Zn7S3Se2Te2 (Imm2, #44)
functional: SevenNet-l3i5 (machine-learned potential)
atomic volume: 24 Å³/atom

hexagonal zinc telluride (P63mc, #186)
functional: DFT (PBE)
theoretical electronic band gap: 1.5 eV
lab value: ZnTe (P63mc): band gap = 2.3 eV (nanostructure, micro-photoluminescence of single nanowires at room temperature)